Calculated properties

Crystal  Symmetry  Functional  Volume [Å³/atom]  experiment
tetragonal AlGaTe₅  I-4  vdW-DF-C09  30.8  -
trigonal Ba₂CaS₃  P-3m1  r²SCAN+D4  29.3  -
elpasolite CLYB  -  WC  32.9  -
monoclinic magnesium metasilicate  P2₁/m  rVV10  11.4  MgSiO3 (Pbca): volume 10.41 Å³/atom (diffraction)
Hf8CuRuRh2  I4/mmm  PET-MAD-S 1.6 (machine-learned potential)  18.6  -
KCuAl2Se4  I-4  GGA-PBEsol  24.7  -
hexagonal LaTlSSe  P-6m2  GGA-PBEsol  29.4  -
cubic Ti₃Si  Pm-3n  PET-OMat-S (machine-learned potential)  15.5  -